Calculated properties

## tetragonal Ni9GeSb2 (space group #123)
PET-OMat-S (machine-learned potential) results
volume per atom: 12.4 Å³/atom

## orthorhombic MoCoGe (space group #62), at a pressure of 6 GPa
DFT-PBEsol results
volume per atom: 12.8 Å³/atom

## trigonal AuAgBr6 (space group #149)
rMS-RPBEl results
volume per atom: 30.5 Å³/atom

## Fe9CoPt2 (space group C2/m), +1.5% biaxial strain in the (001) plane
EAM (force field) results
volume per atom: 11.7 Å³/atom

## monoclinic Nb8Co4SnSb3 (space group #8)
DFT-PBEsol results
volume per atom: 17.1 Å³/atom

## trigonal BaSrZn6In (space group #164), ordered P-3m1 structure with 0% unlike-atom pairs
DFT-r2SCAN results
volume per atom: 22.0 Å³/atom

## rhombohedral Ti2NbCo6Ni3 (space group #160)
DFT-r2SCAN results
volume per atom: 11.4 Å³/atom

## Ag2HgGeSe2Te2 (space group Fmm2)
PET-OMAD-S (machine-learned potential) results
volume per atom: 28.6 Å³/atom

## orthorhombic Ca3SiO (space group #74), uniaxially strained by -2% along [100]
DFT (LDA) results
volume per atom: 19.3 Å³/atom
measured: unstrained Ca3SiO (Pnma): volume = 20.98 Å³/atom (diffraction)

## hexagonal Co4NiCu (space group #174)
PET-OMat-S (machine-learned potential) results
volume per atom: 11.0 Å³/atom

## rhombohedral In3Ga2AsSb4 (space group #160)
DFT-r2SCAN results
volume per atom: 31.3 Å³/atom

## orthorhombic SnPb2TeO4Br2 (space group #38), +1.2% (100) biaxial strain
PET-OMat-S (machine-learned potential) results
volume per atom: 21.5 Å³/atom

## trigonal Nb2Pt3S4Se6 (space group #156)
rev-vdW-DF2 results
volume per atom: 20.8 Å³/atom

## monoclinic HgZn4S2Te3 (space group #8), -1.5% (001) biaxial strain
DFT-PBEsol results
volume per atom: 25.0 Å³/atom

## InGa2Al3As6 (space group P3m1), +0.8% uniaxial strain along [11-20]
MACE-MPA-0+D3(BJ) (machine-learned potential) results
volume per atom: 23.8 Å³/atom

## orthorhombic HoSCl (space group #59), at a pressure of 2 GPa
rev-vdW-DF2 results
volume per atom: 24.6 Å³/atom

## TiCo2NiSi5 (space group P3m1), -0.8% uniaxial strain along [11-20]
DFT-r2SCAN results
volume per atom: 13.1 Å³/atom

## orthorhombic Cr3CP (space group #63), opposite spins on successive (100) layers
DFT-r2SCAN results
volume per atom: 11.5 Å³/atom

## tetragonal La2NiAl4Ge2 (space group #139)
PET-OMat-S (machine-learned potential) results
volume per atom: 20.4 Å³/atom

## MoPt7 (space group P-6m2)
DFT-r2SCAN results
volume per atom: 15.3 Å³/atom

## orthorhombic WMo2CrC4 (space group #25), ordered Pmm2 structure with 22% unlike-atom pairs
DFT-PBEsol results
volume per atom: 9.7 Å³/atom

## rhombohedral ZnAlPSe (space group #160)
DFT-r2SCAN results
volume per atom: 21.5 Å³/atom

## hexagonal Hf6Bi2P (space group #189)
DFT-r2SCAN results
volume per atom: 21.2 Å³/atom

## orthorhombic ZrAuPb (space group #62)
DFT-PBEsol results
volume per atom: 21.1 Å³/atom

## chalcopyrite CuAlSe2 (space group #122), uniaxially strained by +1% along [001]
DFT-r2SCAN results
volume per atom: 21.6 Å³/atom
measured: unstrained CuAlSe2 (I-42d): volume = 21.54 Å³/atom (diffraction)

## CoPtGeSi (space group Pmc21)
DFT (LDA) results
volume per atom: 13.4 Å³/atom

## orthorhombic MgCdZnHgS4 (space group #25)
PET-OMAD-S (machine-learned potential) results
volume per atom: 22.8 Å³/atom

## Sc4NiPd2Zn (space group R-3m)
DFT-HSE06 results
volume per atom: 17.7 Å³/atom

## Ca2LaPt2PdGa3 (space group Amm2), at 3 GPa
HSE12 results
volume per atom: 20.0 Å³/atom

## monoclinic Au2In (space group #12)
DFT-PBEsol results
volume per atom: 18.7 Å³/atom

## Hf6RuTeSe (space group P-6)
DFT-PBEsol results
volume per atom: 19.5 Å³/atom

## hexagonal SnCdSeTe (space group #186)
rev-vdW-DF2 results
volume per atom: 33.5 Å³/atom